First-principles data

When ordered WSe$_{1.5}$Te$_{0.5}$ (P3m1) (uniaxially strained by -3% along [11$\bar{2}$0]) is calculated with HSE06@PBE, the calculated E$_g$ is 1.28 eV. When CoAs2 (P21/c) is calculated with GGA-PBE (remark: doubtful: the gap is so narrow that the bands may be crossed or inverted), the calculated E$_g$ is 0.12 eV. In experiments on CoAs2 (P21/c), the band gap is 0.35 eV (thermal gap, approximate). We ran PBE+D3(BJ) on niobium molybdenum sulfide (NbMoS$_4$) (Pm) and found that its calculated E$_g$ is 0.00 eV. We ran GGA-PBE on InAl2BAs4 (P3m1) and found that its calculated E$_g$ is 0.00 eV. We ran GW (G0W0 from LDA) on YSeH (P$\bar{6}$m2) (+1.5% (0001) biaxial strain, out-of-plane dimension fixed) and found that its calculated E$_g$ is 2.16 eV. When a 2D sheet of indium sulfide (InS) (in-plane uniaxial ε = +0.8%, ⊥ shortest lattice translation) is calculated with PBEsol+D3(BJ), the calculated E$_g$ is 1.58 eV. We ran revPBE+D3(BJ) on copper indium gallium oxide (Cu$_2$InGaO$_4$) (P2/m) (uniaxially strained by -3% along [100]) and found that its calculated E$_g$ is 0.29 eV. When barium calcium zirconium oxide (BaCaZr$_2$O$_6$) (P4/mmm) is calculated with PBE0@PBE, the calculated E$_g$ is 5.80 eV. When magnesium cadmium zinc telluride (MgCd$_2$ZnTe$_4$) (Pm) (under an applied pressure of 1.5 GPa) is calculated with GLLB-SC, the calculated E$_g$ is 1.92 eV. We ran GGA-PBEsol on HgZnSeTe (R3m) (-3% biaxial strain in the (10-10) plane, other dimensions held) and found that its calculated E$_g$ is 0.00 eV. We ran r²SCAN+rVV10 on HfTiO4 (R-3m) and found that its calculated E$_g$ is 1.96 eV. When HfTiO4 (orthorhombic, Pbcn) is measured, the optical gap is 3.42 eV (film, as deposited, indirect allowed transition, XPS Hf:Ti 0.48:0.52, optical absorption). We ran GW (G0W0 from PBE) on barium lanthanum gallium oxide (BaLaGaO$_4$) (I4mm) and found that its calculated E$_g$ is 4.87 eV. We ran optB88-vdW on LiIr$_2$Sn intermetallic (Fm$\bar{3}$m) and found that its calculated E$_g$ is 0.00 eV. When strontium titanium tin oxide (Sr$_2$TiSnO$_6$) (Fm$\bar{3}$m) (under an applied pressure of 4.5 GPa) is calculated with HSE, the calculated E$_g$ is 4.85 eV. When titanium tungsten chromium carbide (TiWCr$_2$C$_2$) (P4mm) (uniaxially strained by +0.75% along [110]) is calculated with DFT-LDA, the calculated E$_g$ is 0.00 eV. We ran DFT-LDA on manganese bismuth telluride (MnBi$_2$Te$_4$) (R$\bar{3}$m) (remark: doubtful: the gap is so narrow that the bands may be crossed or inverted) and found that its calculated E$_g$ is 0.09 eV. Measurements on it find a band gap of 0.17 eV (single crystal, 30 K, infrared interband onset). When WMoSTe$_3$ (Imm2) is calculated with rev-vdW-DF2, the calculated E$_g$ is 0.32 eV. When manganese cobalt boride (MnCoB) (Pnma) (fixed MnCoP cell) is calculated with GGA-PBEsol, the calculated E$_g$ is 0.00 eV. We ran GFN1-xTB (tight binding) on ordered Sn$_{0.1}$Si$_{0.4}$Ge$_{0.5}$ (I$\bar{4}$m2) (uniaxially strained by -1% along [001]) and found that its calculated E$_g$ is 0.22 eV. When tin silicide (SnSi$_2$) (P3m1) is calculated with PBE0, the calculated E$_g$ is 1.10 eV. We ran PBEsol0 on ordered AlSe$_{0.25}$S$_{0.75}$ (P3m1) and found that its calculated E$_g$ is 2.59 eV. We ran PBE+D3(BJ) on In4TeSeS2 (R3m) and found that its calculated E$_g$ is 0.24 eV. We ran mBJ on tetragonal perovskite PbTiO$_3$ (biaxial ε$_∥$ = +1.6%, (110) plane) and found that its calculated E$_g$ is 2.30 eV. We ran DFT-LDA on PbZrO3 (Amm2) and found that its calculated E$_g$ is 2.50 eV.